Computed values

compound & space group & system & theory & remark & ε(0) & observed \\
\hline
GaAl2N3 & P63mc & - & DFT (PBEsol) & - & 9.2 & - \\
BAs & F-43m & on the lattice of BP & DFT (PBEsol) & - & 9.7 & - \\
zinc blende CdS & - & -1% biaxial strain in the (110) plane & DFT (PBEsol) & doubtful & 9.8 & unstrained CdS (P63mc): static permittivity = 9.02 (single crystal, 300 K, component for shear acoustic mode) \\
MgO$_{2}$Zn & P$\bar{4}$m2 & at 4 GPa & DFT (PBEsol) & - & 7.1 & - \\
MgSiP2 & Pna21 & on the lattice of MgSiAs2 & DFT (PBEsol) & - & 12.5 & - \\
In2AlGaP3As & Pmm2 & at 3 GPa & DFT (PBE) & doubtful & 13.0 & - \\
4H-CSi & - & +3.6% biaxial strain in the (0001) plane & DFT (PBE) & - & 11.0 & CSi (4H, P63mc): static permittivity = 10 (298 K, undoped) \\
InPS$_{4}$ & I$\bar{4}$ & -1.5% biaxial strain in the (100) plane & DFT (r2SCAN) & - & 8.6 & - \\
H$_{4}$MgSr & Cmc2$_{1}$ & at 4 GPa & DFT (PBE) & - & 12.1 & - \\
BrCdS$_{2}$Sb & C2/m & -1.5% uniaxial strain along [100] & DFT (PBEsol) & - & 41.5 & - \\
Al$_{2}$AsP & C2 & - & DFT (PBE) & - & 11.0 & - \\
zinc blende AlP & F$\bar{4}$3m & - & DFT (PBE) & - & 10.4 & static permittivity = 9.8 (300 K) \\
Cs2GeF6 & Fm-3m & - & DFT (PBE) & - & 6.0 & - \\
GaAl3N4 & P-43m & at 4 GPa & DFT (PBEsol) & - & 8.7 & - \\
LaO$_{3}$Y & P3m1 & at 10 GPa & DFT (PBEsol) & - & 17.8 & LaO3Y (Pnma): static permittivity = 29 (film, La2O3 and Y2O3 combined 1:1) \\
LiPt$_{2}$S$_{3}$ & R$\bar{3}$m & - & DFT (PBEsol) & doubtful & 27.7 & - \\
rock-salt MgSe & Fm-3m & - & DFT (r2SCAN) & - & 17.1 & - \\
Na2MgC2O6 & R-3 & - & DFT (PBE) & - & 7.7 & - \\
willemite-II N$_{4}$Si$_{3}$ & - & -4.5% biaxial strain in the (110) plane, other dimensions held & DFT (PBEsol) & - & 10.0 & unstrained N4Si3 (amorphous): static permittivity = 7.5 (298 K) \\
AlSb & F-43m & +1.5% biaxial strain in the (111) plane & DFT (PBEsol) & doubtful & 13.7 & unstrained AlSb (F-43m): static permittivity = 12.04 \\
rock salt ClLi & Fm$\bar{3}$m & +4.5% biaxial strain in the (110) plane & DFT (PBEsol) & - & 19.7 & unstrained ClLi (rock salt, Fm-3m): static permittivity = 11.86 \\
AlAsGaP & Pmm2 & at 1.5 GPa & DFT (PBEsol) & - & 12.3 & - \\
CdZnSSe & P3m1 & +2% biaxial strain in the (0001) plane, other dimensions held & DFT (PBE) & doubtful & 11.2 & - \\
wurtzite SeZn & P6$_{3}$mc & +3% biaxial strain in the (0001) plane & DFT (PBEsol) & doubtful & 10.8 & unstrained SeZn (F-43m): static permittivity = 9.2 (300 K) \\
Ga$_{3}$N$_{4}$Y & Pm & - & DFT (PBE) & - & 12.9 & - \\
beta-CN$_{2}$Sr & R$\bar{3}$m & - & DFT (PBE) & - & 8.1 & - \\
tetragonal ZrOS & P4/nmm & +2% biaxial strain in the (001) plane & DFT (r2SCAN) & - & 24.3 & - \\
AlBN$_{2}$ & Cm & -1% biaxial strain in the (001) plane & DFT (PBE) & - & 10.6 & - \\
MoSe$_{4}$W & P$\bar{6}$m2 & -0.75% biaxial strain in the (0001) plane & PBE+D3(BJ) & - & 14.0 & - \\
2H-LiNbS$_{2}$ & P6$_{3}$/mmc & at 8 GPa & DFT (PBE) & - & 14.4 & - \\
B$_{6}$P & R$\bar{3}$m & +1% uniaxial strain along [0001] & DFT (PBE) & - & 7.8 & - \\
CaO$_{3}$Zr & P4mm & - & DFT (PBEsol) & - & 39.9 & CaO3Zr (Pnma): static permittivity = 28 (ceramic, 293 K, at 5 GHz) \\